Simulation summary

With r²SCAN, we obtain for C49 HfSi2 in Cmcm an atomic volume of 16 Å^3/atom. Experimentally, HfSi2 (Cmcm) has a volume of 16.23 Å³/atom (diffraction).